Computed values

formula; space group; case; theory; remark; result; expt.
36H-CSi; P3m1, No. 156; +1.5% uniaxial strain along [0001]; HSE06; -; "cell length a 3.070 angstrom; lattice parameter c 91.82 angstrom; D_calc 3.199 g/cm^3; mean distance to the closest neighbouring atom 1.885 angstrom; shortest center-to-vertex distance in the Si coordination polyhedron 1.884 angstrom; longest Si–neighbour distance in the first coordination sphere 1.911 angstrom"; "unstrained CSi (P3m1): a = 3.078, c = 90.65 Å (diffraction); unstrained CSi (hexagonal, P63mc): density 3.21 g/cm³ (293 K)"
BaO6SrTiV; F-43m, No. 216; on the lattice of SrBaZrVO6; r2SCAN; -; net magnetic moment μ 0.10 μB/atom; -
CPbZr3; Cmcm, No. 63; -0.8% biaxial strain in the (010) plane; r2SCAN; -; "density of states N(E) averaged over approximately E_F ± 0.2 eV 0.446 states/eV per atom; E_strain 1.411 meV/atom; mean in-plane stress σ_∥ (positive = tensile) -1.366 GPa"; -
TaVCo6; Pmm2; -; PBEsol; -; average volume per atom 11.1 Å3/atom; -
Ru4Ta3Zn; R-3m, No. 166; -; LDA; -; density of states N(E) averaged over approximately E_F ± 0.2 eV 0.545 states/eV per atom; -
LaSn; Pm-3m, No. 221; -; HSEsol+SOC; -; computed E_g 0.00 eV; -
C7H6N4S; P-1; at 1.5 GPa; r2SCAN+D3(BJ); -; "cell length a 3.650 angstrom; cell length b 8.419 angstrom; lattice parameter c 11.43 angstrom; D_calc 1.700 g/cm^3; mean distance to the closest neighbouring atom 1.227 angstrom; shortest center-to-vertex distance in the C coordination polyhedron 1.086 angstrom"; -
Pt2Te; P6_3/mmc, No. 194; -; HSE06; -; average volume per atom 19.3 Å3/atom; -
C4Ta3Zr; C2/m, No. 12; -; WC; doubtful: it includes the strain energy of another functional's geometry; formation energy per atom -0.78 eV atom⁻¹; -
C2HgN2Te2; Cmce, No. 64; -; rev-vdW-DF2; -; density of states N(E) averaged over approximately E_F ± 0.4 eV 0.353 states/eV per atom; -
Br2Cl4K2Mn; I4/mmm, No. 139; -1.2% uniaxial strain along [001]; LDA; -; "largest atomic spin magnetic moment 2.781 Bohr magnetons; MCA energy (positive for easy-axis anisotropy) -0.056 meV/atom; volumetric magnetocrystalline anisotropy K_mc (positive for easy axis, negative for easy plane) -0.345 MJ/m³; orbital moment m_orb of the most strongly magnetic element -0.001 Bohr magnetons"; -
BrNTi; R-3m, No. 166; -; LDA; -; computed E_g 0.55 eV; -
La2SbSe; R-3m; -; PET-OMat-S (machine-learned potential); -; average volume per atom 31.7 Å3/atom; -
BaSn2Te3; P-3m1, No. 164; P3m1 order with 33% unlike pairs; PET-OMAD-S (machine-learned potential); -; B_0 37 GPa; -
Co4MnPd4; I4/mmm, No. 139; on the lattice of MnCo4Ni4; PBEsol+DMFT; -; "largest persistent d-electron local moment in the paramagnet 3.219 Bohr magnetons; max. instantaneous d moment 3.460 Bohr magnetons"; -
ClGeH3; Cmc2_1, No. 36; -; r2SCAN+D3(BJ); doubtful; hole eff. mass (directional harmonic avg.) 1.422 mₑ; -
In2Te3; Cmc21; -0.5% biaxial strain in the (001) plane; rev-vdW-DF2; -; average volume per atom 33.9 Å3/atom; unstrained In2Te3 (F-43m): volume 35.18 Å³/atom (diffraction)
γ′-Co3Ta; -; +3% uniaxial strain along [111], other dimensions held; r2SCAN; doubtful; E_strain 15.76 meV/atom; -
AlCaGaMg5; C2/c, No. 15; -; PBEsol; -; average volume per atom 23.1 Å3/atom; -
I4Li2Pb; Imma, No. 74; -; r2SCAN; -; Debye temperature from elastic wave velocities 137.4 K; -
Rb2Sb2Se3Te; P1, No. 1; -; HSE06; -; formation energy per atom -0.72 eV atom⁻¹; -
Cd4GeO8Si; P2/m, No. 10; +2.4% biaxial strain in the (010) plane, other dimensions held; HSE06; doubtful: two programs disagree under PBEsol; hole eff. mass (directional harmonic avg.) 2.041 mₑ; -
CHfSiTi; R3m, No. 160; -; MACE-MPA-0 (machine-learned potential); -; average volume per atom 14.4 Å3/atom; -
Co7Cr; P4/mmm, No. 123; +3% biaxial strain in the (001) plane; vdW-DF-cx; doubtful; net magnetic moment μ 0.94 μB/atom; -